Calculated properties

WMoTa2S8 [P3m1], at 3 GPa by DFT-LDA -> DOS within ~0.4 eV of E_F 0.323 states/eV per atom
fluorite-type MgF2, uniaxially strained by -1% along [110] by PET-OMAD-S (machine-learned potential) -> volume 10.0 Å³ per atom [lab value: unstrained MgF2 (P42/mnm): volume = 10.87 Å³/atom (diffraction)]
VRu5Co4 [P4/mmm] by DFT (PBEsol) -> DOS within ~0.2 eV of E_F 1.377 states/eV per atom, spin polarisation near the Fermi level -37.85 %, highest spin magnetic moment among all atomic sites 1.364 μ_B
MgTiGeO5 [Amm2], biaxially strained by +1.2% in the (010) plane by DFT (PBEsol) -> calculated band gap 2.72 eV
sinoite (Si2N2O), uniaxially strained by -2% along [100] by DFT-LDA -> lowest optical-branch frequency at the BZ center (negative for an imaginary mode) 174.9 cm⁻¹
rock-salt AgBr [Fm-3m] by GW (G₀W₀@PBE) -> calculated smallest valence-to-conduction band gap at the same k-point 3.872 eV [lab value: AgBr (phase not stated): smallest direct gap = 4.44 eV (4.2 K, exciton peak plus binding energy, optical absorption)]
Pb2HfSnO6 [P4/mmm] by DFT (r2SCAN) -> ΔH_f -2.14 eV atom⁻¹
Ga2TeSe, sheet, +2% uniaxial strain in its plane, at right angles to a shortest lattice vector, other dimensions held by DFT (PBEsol) -> lowest optical-branch frequency at the BZ center (negative for an imaginary mode) 47.47 cm⁻¹
Au2PbS3 [Cc] by PBE+D3 -> electron effective mass m* 0.36 mₑ
RbZn2BO3F2 [R32] by DFT (PBE) -> electron effective mass m* 0.55 mₑ
WTi2VO8 [C222] by DFT (PBEsol) -> volume 11.4 Å³ per atom
Ge2SbPO [Cm] by DFT (PBEsol) -> lattice constant a 6.311 Å, unit cell dimension b 11.08 Å, cell length c 12.46 Å, volumetric mass density 4.788 g/cm³, mean NN distance 2.102 Å, β (conventional cell) 90.75 deg